Calculated properties

Bi in Im-3m / DFT-LDA / volume: 29.4 Å³/atom; vs experiment: Bi (R-3m): volume 35.39 Å³/atom (diffraction)
SrC2N2Se2 in No. 15 / DFT (r2SCAN) / volume: 20.9 Å³/atom
Nb2O5 in Cmmm, +2.4% uniaxial strain along [100] / SevenNet-l3i5 (machine-learned potential) / volume: 14.6 Å³/atom; vs experiment: unstrained Nb2O5 (C2/c): volume 11.91 Å³/atom (diffraction)
Cs2PtC2 in No. 164, [0001] axis strained uniaxially by +4.5% / DFT (PBEsol) / volume: 29.0 Å³/atom; vs experiment: unstrained Cs2PtC2 (P-3m1): volume 28.71 Å³/atom (diffraction)
Mn4CoB2P in No. 140 / DFT (PBE) / volume: 9.8 Å³/atom
SnSiO4 in No. 5, under 4.5 GPa / DFT (PBE) / volume: 15.5 Å³/atom
rock-salt CsCl, under 2 GPa / PBE+D3(BJ) / volume: 37.9 Å³/atom; vs experiment: CsCl (Fm-3m) at ambient pressure: volume 43.24 Å³/atom (diffraction)
La2YLuO6 in No. 6, +0.8% equibiaxial strain in (100) / DFT (PBE) / volume: 15.1 Å³/atom
KBiSn2O6 in No. 38, [010] axis strained uniaxially by -1% / DFT (PBE) / volume: 14.2 Å³/atom
CoNi2Cu3Sn2 in No. 6, [100] axis strained uniaxially by +3% / DFT (r2SCAN) / volume: 13.2 Å³/atom
CaCeCuO4 in No. 39, -1% equibiaxial strain in (001) / MACE-MPA-0 (machine-learned potential) / volume: 12.9 Å³/atom
InGaPAs in No. 156 / PW91 / volume: 25.1 Å³/atom
SrAl2ZrO6 in No. 155 / DFT (PBE) / volume: 10.5 Å³/atom
AlB3N4 in Pmm2, at 1.5 GPa / PBE+D3(BJ) / volume: 9.5 Å³/atom
NaLiNb2O6 in No. 146, -0.8% equibiaxial strain in (11-20) / DFT (PBE) / volume: 11.7 Å³/atom
Pb5Zr3Ti2O15 in No. 8, [100] axis strained uniaxially by +2% / PET-OMAD-S (machine-learned potential) / volume: 13.6 Å³/atom
Al2Ga2P3As in No. 6, under 1 GPa / PET-MAD-S 1.6 (machine-learned potential) / volume: 20.8 Å³/atom
CuAlTe2 in Amm2 / PBE+D3 / volume: 25.0 Å³/atom
tetragonal Cu2HgI4, [110] axis strained uniaxially by -1.2% / GFN1-xTB (tight binding) / volume: 33.2 Å³/atom; vs experiment: unstrained Cu2HgI4 (I-42m): volume 32.45 Å³/atom (diffraction)
CdSiPCl in No. 156 / rev-vdW-DF2 / volume: 24.0 Å³/atom
Hg2SeTe in No. 115 / DFT (PBEsol) / volume: 31.7 Å³/atom
BaCdFeH6 in No. 216 / DFT (r2SCAN) / volume: 11.0 Å³/atom
Ta7WC6Si2 in Cm, -0.8% uniaxial strain along [001] / MACE-MPA-0 (machine-learned potential) / volume: 12.6 Å³/atom
L10 NiCu, -0.8% equibiaxial strain in (001) / EAM (force field) / volume: 11.5 Å³/atom